OFR2 predicts that Sn2Rh (Cmce, No. 64) (-2% strain applied along the [100] axis) (remark: doubtful: the average over energy may be far from the value at the Fermi level itself, and can even change the other way) has a density of states within about 0.4 eV of the Fermi level of 0.391 states/eV per atom.

TASK predicts that Al3B3Sb4As2 (P3m1) has a density of states within about 0.4 eV of the Fermi level of 0.033 states/eV per atom.

HSE06 predicts that GaIn2Sb3 (C2/c, No. 15) has a density of states within about 0.4 eV of the Fermi level of 0.510 states/eV per atom.

Measurements on Fe2Sr3O4Cl2 (I4/mmm) find an ordered moment of 2.82 μB (for Fe). BEEF-vdW gives Fe2Sr3O4Cl2 (I4/mmm, No. 139) a density of states within about 0.4 eV of the Fermi level of 0.400 states/eV per atom, a spin polarisation near the Fermi level of -73.59 % and a largest spin moment on one atom of 3.134 μB.